Compound	Symmetry	System	experiment	Theory	Remark	Result
Ta₅S₈ (tantalum sulfide)	C2/m, #12	+2.4% biaxial strain in the (100) plane	-	r2SCAN+D3(BJ)	-	volume 18.5 Å3/atom
Nb2MoSe4Te2	P3m1	-	-	r2SCAN+rVV10	-	volume 24.3 Å3/atom
titanium ditelluride (TiTe₂)	P6₃mc, #186	-	-	HSE06 hybrid DFT	-	DOS within ~0.2 eV of E_F 0.286 states/eV per atom
Sn₃Si₃N₈	C2, #5	+1.5% uniaxial strain along [001]	-	r2SCAN meta-GGA	-	effective mass of electrons 0.26 m_e
FeCo₂Rh intermetallic	Pnma, #62	-	-	BLYP	doubtful: it includes the strain energy of another functional's geometry	enthalpy of formation 0.11 eV atom⁻¹
MoAlGe (molybdenum aluminum germanide)	I4mm, #107	-	-	HSE06 hybrid DFT	-	DOS within ~0.2 eV of E_F 0.461 states/eV per atom; average band velocity magnitude at E_F 3.757 10⁵ m/s; G_Hill 103.3 GPa; E_VRH 258.5 GPa; C11 242.6 GPa; C12 181.8 GPa
Mg₂PdAl intermetallic	P6₃/mmc, #194	-	-	PET-OMat-S (machine-learned potential)	-	lowest optical-branch frequency at the BZ center (negative for an imaginary mode) 84.38 cm⁻¹
Hf2Ti2MoIr3	I-4m2	-	-	PET-MAD-S 1.6 (machine-learned potential)	-	volume 16.3 Å3/atom
In₂GaAs₃ (indium gallium arsenide)	C2/m, #12	+2% biaxial strain in the (001) plane	-	SevenNet-0 (machine-learned potential)	doubtful: this method may have relaxed the cell to another structure than the given one	volume 23.8 Å3/atom
Zr₂MnCu intermetallic	Immm, #71	-	-	WC	-	DOS within ~0.4 eV of E_F 0.909 states/eV per atom
MgIn2HfO6	R-3	-	-	r2SCAN meta-GGA	-	crystal density 7.095 g/cm3; ⟨d_NN⟩ 2.088 Å; a-axis length 5.420 Å; c 14.59 Å; average of the 3 shortest interatomic distances from the In site 2.087 Å
tetragonal indium monotelluride	I4/mcm, #140	-	InTe (Fm-3m): volume 29.22 Å³/atom (diffraction)	PET-OMat-S (machine-learned potential)	-	volume 33.8 Å3/atom
VNiSi (vanadium nickel silicide)	Pnma, #62	+1.2% uniaxial strain along [001]	-	MACE-MPA-0 (machine-learned potential)	-	volume 12.2 Å3/atom
ScHTeSe	Cmc2₁, #36	-	-	HSE06+D3	-	calculated electronic band gap 0.89 eV
Ba4SbO6	R-3c	-	-	HSE06 hybrid DFT	-	C33 138.5 GPa; C44 25.09 GPa; Poisson's ratio (Voigt–Reuss–Hill average) 0.298; longitudinal sound velocity v_l (polycrystalline) 4.216 km s⁻¹; polycrystalline transverse sound velocity 2.263 km s⁻¹; Debye temperature derived from elastic moduli 283.9 K
ZrTiN₂ (zirconium titanium nitride)	C2/m, #12	-3% uniaxial strain along [100]	-	PET-OMat-S (machine-learned potential)	-	volume 10.8 Å3/atom